r2SCAN+D3(BJ) gives 2H-tungsten(IV) sulfide (space group P63/mmc) (at 4 GPa) a volume of 16.9 Å³/atom. Experiment gives WS2 (P63/mmc) at ambient pressure a volume of 17.68 Å³/atom (diffraction).

HSE predicts that Mg2CoZn2Hg (space group C2/m) has a theoretical band gap of 0.00 eV.

r²SCAN gives HgK2SiSe4 (space group I-42m) (+1.2% uniaxial strain along [001]) a mean transverse strain of -0.222 %.

SevenNet-0 (machine-learned potential) predicts that Rb2GeF4Br2 (space group I4/mmm) has a volume of 26.0 Å³/atom.

LDA gives ε-InSe (space group P-6m2) a volume of 27.6 Å³/atom.

LDA predicts that Li3Zn (space group P4/mmm) has a density of states within about 0.2 eV of the Fermi level of 0.420 states/eV per atom.

HSE gives BaNbNO2 (space group P4mm) a theoretical band gap of 2.86 eV. As measured, BaNbNO2 (Pm-3m) has a band gap of 2.0 eV (powder, diffuse reflectance).

HSE predicts that LaGeAl3 (space group I4mm) (remark: without LO-TO splitting) has a highest zone-center phonon of 347 cm-1.